First-principles data

We ran r2SCAN+D3(BJ) on C12H4F4Cl2O2 (space group P-1) and found that its unit-cell edge length a is 5.661 Å, its unit-cell edge length b is 5.698 Å, its c-axis length is 9.393 Å, its density ρ is 1.832 g/cm^3, its average nearest-neighbor distance is 1.267 Å and its minimum first-shell distance around C is 1.082 Å.
When SmZn5 (space group P6/mmm) is calculated with DFT-PBEsol, the unit-cell edge length a is 5.300 Å, the c-axis length is 4.192 Å, the density ρ is 7.771 g/cm^3 and the average nearest-neighbor distance is 2.672 Å. Experimentally, SmZn5 (P6/mmm) has a = 5.357, c = 4.268 Å (diffraction).
When CrZr2NbN4 (space group I-4m2) (spins ferromagnetic) is calculated with DFT-PBEsol, the unit-cell edge length a is 4.437 Å, the c-axis length is 8.786 Å, the density ρ is 7.361 g/cm^3 and the average nearest-neighbor distance is 2.159 Å.
When LiSr2AgP2 (space group P-6m2) is calculated with DFT-r2SCAN, the unit-cell edge length a is 4.391 Å, the c-axis length is 8.199 Å, the density ρ is 4.269 g/cm^3 and the average nearest-neighbor distance is 2.773 Å.